Calculated properties

formula & symmetry & functional & result & expt. \\
\hline
wurtzite cadmium sulfide & - & HSEsol & calculated lowest direct bandgap 2.12 eV & band gap = 2.45 eV (wurtzite, direct) \\
β-LiAl & Fd-3m & AM05 & mean atomic volume 15.8 Å³ per atom & - \\
beryllium (Be) & P6$_3$/mmc & vdW-DF3-opt2 & c$_{33}$ 385 GPa; c$_{44}$ 167 GPa; c$_{66}$ 142 GPa & C33 = 336 GPa (hexagonal, single crystal, 298 K, adiabatic), C44 = 162.2 GPa (single crystal, 300 K), C66 = 132.8 GPa \\
ZnTa2O6 & P42/mnm & DFT-PBEsol & unit cell dimension a 4.742 Å; lattice parameter c 9.152 Å & - \\
L21 Co$_2$FeGe & - & OFR2 & ΔE$_f$ -0.18 eV per atom & formation enthalpy = -46 kJ/mol (give or take 0.022, at 298 K, by direct synthesis calorimetry) \\
chalcopyrite copper gallium sulfide & - & DFT (LDA) & c$_{33}$ 131 GPa; c$_{44}$ 56.8 GPa; c$_{66}$ 57.4 GPa & - \\
Eu & Im-3m & PBE+D3 & site-resolved spin magnetic moment of Eu 7.04 μ_B & Eu (phase not stated): ordered moment = 5.9 μB (for Eu, 4.2 K, neutron diffraction) \\
GdAlO3 perovskite & Pnma & DFT-r2SCAN & c$_{33}$ 396 GPa; c$_{44}$ 147 GPa; c$_{66}$ 160 GPa & - \\
intermetallic Ni$_2$HfGa & Fm-3m & vdW-DF-cx & unit cell dimension a 6.011 Å & a = 6.045 Å (diffraction) \\
In2Te3 & Imm2 & revTPSS & mean atomic volume 36.4 Å³ per atom & In2Te3 (F-43m): volume = 35.18 Å³/atom (diffraction) \\
tetragonal scheelite bismuth vanadate & - & DFT-HSE06 & optical permittivity ε$_{opt}$ 5.88 & - \\
zincblende mercury selenide & - & PET-MAD (a learned potential that was trained on r2SCAN), at its own relaxed structure and not DFT's & ΔE$_f$ -0.26 eV per atom & formation enthalpy = -58.6 kJ/mol (sphalerite) \\